formula	space group	system	theory	remark	result	experimental value
Pb25Mg7Se8S24	R3m, #160	-	r²SCAN, of the electrons alone, at long wavelengths	-	refractive index n 3.398; birefringence Δn 0.013	-
Ga4Al6BiSb7As2	P1	-	r²SCANh	without LO-TO splitting	highest optical phonon frequency at Γ 348 cm^-1	-
MgZnSe2	P-4m2, #115	-	r²SCAN+rVV10	-	calculated minimum direct energy gap 2.43 eV	-
SrCa6Pd3O12 (22-1)	C2, #5	-	r²SCAN	may be polar	E_surf 1.28 J/m2	-
HgZnS2	I-42d, #122	-	G0W0@r²SCAN (with r²SCAN's spin-orbit coupling added)	-	calculated minimum direct band gap (G0W0+SOC) 1.75 eV; calculated difference between the direct and fundamental band gaps (G0W0+SOC) 0.00 eV	-
MgIn2Se4 (magnesium indium selenide)	R-3m, #166	(0001) surface	r²SCAN+rVV10	-	E_surf 0.13 J/m2	-
La3Al2I4	P21/m, #11	-	r²SCAN, from the optical spectrum	-	plasma frequency of the conduction electrons 1.59 eV	-
WMoO6	Fm-3m	-	r²SCAN+U	-	volume 13.6 Å3/atom	-
GeNBr	Pca21, #29	-	r²SCAN	-	formation energy -0.36 eV per atom	-
Bi2Sn2O7	I-42d	-	SCAN	-	volume 13.9 Å3/atom	-
wurtzite BAs	P63mc	-	HSEsol	-	calculated minimum direct energy gap 3.06 eV; calculated electronic band gap Eg with SOC included 1.61 eV; density 5.33 g/cm3; decomposition energy ΔEd (compound minus competing phases) 9 meV/atom	BAs (F-43m): density = 5.22 g/cm³; BAs (cubic (zinc blende), F-43m): band gap = 1.82 eV (single crystal, 300 K, UV-visible absorption); BAs (zinc blende, F-43m): smallest direct gap = 4.12 eV (300 K, spectroscopic ellipsometry)
Ti3Nb2Fe4CuAs5	I-4m2, #119	-	r²SCAN	-	bulk modulus 172 GPa	-